DFT results

compound & symmetry & case & theory & remark & CBM depth below vacuum [eV] & measured \\
\hline
tungsten disulfide & #194 & 2D sheet, 1-layer & PBE+D3(BJ) & - & 3.76 & WS2 (R3m): electron affinity = 3.62 eV (film, 1 layer, inverse photoemission with UPS) \\
beta-Si3N4 & P63/m & (0001) surface, 7.3 Å film & DFT-r2SCAN & - & 3.78 & Si3N4 (amorphous): electron affinity = 2.1 eV \\
hafnium silicate & #141 & (110) surface plane, 4.7-Å-thick slab & DFT-PBE & - & 3.79 & - \\
Bi2Te3 & - & sheet & DFT-PBE & - & 4.50 & - \\
PtZrSn$_{2}$S$_{4}$Se$_{4}$ & - & 2D sheet & DFT-PBEsol & - & 5.29 & - \\
gallium nitride & - & (10$\bar{1}$0) surface plane, 8.3-Å-thick slab & PBEsol+D3(BJ) & - & 4.04 & electron affinity = 4.06 eV ((10-10) face, scanning tunnelling spectroscopy in vacuum) \\
In2SeS & Pmn21 & (100) surface, 6.1 Å film & HSE06@PBE & - & 4.55 & - \\
BiSbSe$_{3}$ & - & Ti substituting for Bi in a sheet, sublattice concentration 1/4 & LAK & doubtful & 4.29 & - \\
tetragonal BaO2 & I4/mmm & (110) surface, 16.0 Å film & HSE06@PBE & doubtful: the cell, or its vacuum, may be too small for this result & 0.71 & - \\
hafnium germanate & #65 & (100) surface plane, 6.5-Å-thick slab & DFT-PBE & - & 6.24 & - \\
ordered Ge$_{0.5}$Si$_{0.5}$O$_{2}$ & #18 & (010) surface plane, 7.0-Å-thick slab & HSE06@PBE & - & 4.00 & - \\
Ba2SnO4 & - & (001) film, about 13 Å thick, with Sr for the outermost Ba & DFT-HSE06 & - & 1.39 & - \\
rutile SnO2 & P42/mnm & (001) surface, 6.4 Å film & PBE+D3(BJ) & - & 6.01 & SnO2 (P42/mnm): electron affinity = 4.3 eV \\
Hf2ZrS3Se3 & - & neutral Zr-on-Hf antisite (next to 2 S and 4 Se) in a sheet, 27-atom cell & DFT-r2SCAN & - & 5.08 & - \\
aluminum nitride & - & 2D sheet & DFT-r2SCAN & - & 2.11 & - \\
ordered Hf$_{0.5}$Zr$_{0.5}$O$_{2}$ & #11 & (001) surface plane, 7.1-Å-thick slab & DFT-PBEsol & doubtful: the cells may differ in a second way, such as a distortion that only some of them made, so their differences needn't come from the stated change & 2.28 & - \\
SrS & - & (001) film, about 9 Å thick, with Ba for the outermost Sr & optB88-vdW & - & 1.15 & - \\
ordered Zn$_{0.5}$Hg$_{0.5}$Te & #160 & (11$\bar{2}$0) surface plane, 6.8-Å-thick slab & r2SCAN+rVV10 & - & 4.06 & - \\
Ga$_{3}$Te$_{2}$S & - & 2D sheet & DFT-r2SCAN & - & 3.49 & - \\
Sn$_{2}$Hf$_{2}$TeS$_{3}$Se$_{4}$ & - & 2D sheet & DFT-HSE06 & - & 5.74 & - \\
lonsdaleite (C) & P63/mmc & (10-11) surface, 16.4 Å film, hydrogen-capped & DFT-PBE & - & 0.86 & - \\
Al$_{2}$GaIn$_{2}$P$_{5}$ & #160 & (11$\bar{2}$0) surface plane, 4.0-Å-thick slab & revPBE+D3(BJ) & - & 3.71 & - \\
anatase hafnium oxide & - & (110) surface plane, 5.7-Å-thick slab & DFT-PBE & - & 2.91 & HfO2 (phase not stated): electron affinity = 2.7 eV \\
Ruddlesden–Popper Cs2CdCl4 & I4/mmm & (100) surface, 8.1 Å film & DFT-PBE & - & 2.81 & - \\
ordered Mg$_{0.5}$Zn$_{0.5}$Se & #156 & (11$\bar{2}$0) surface plane, 8.3-Å-thick slab & DFT-PBE & - & 3.68 & - \\
CaTiO2Te & P3m1 & (11-20) surface, 3.7 Å film & DFT-PBEsol & - & 3.17 & - \\
ordered Sn$_{0.5}$Ge$_{0.5}$ & #186 & (10$\bar{1}$0) surface plane, H-terminated 3.7 Å slab & DFT (LDA) & - & 3.67 & - \\
germanium dioxide & - & slab cut parallel to the (101) plane, thickness ≈ 7 Å & LAK & - & 6.00 & - \\
titanium disulfide & - & 2D sheet & DFT-PBE & - & 5.66 & - \\
tetragonal gamma-lithium aluminate & - & (001) surface plane, 6.3-Å-thick slab & WC & - & 2.62 & - \\
BiSbSTe$_{2}$ & #160 & 2D sheet, 1-layer & LDA+SOC & doubtful & 4.86 & - \\
Al2NP & R3m & (11-20) surface, 8.6 Å film & PW91 & - & 4.14 & - \\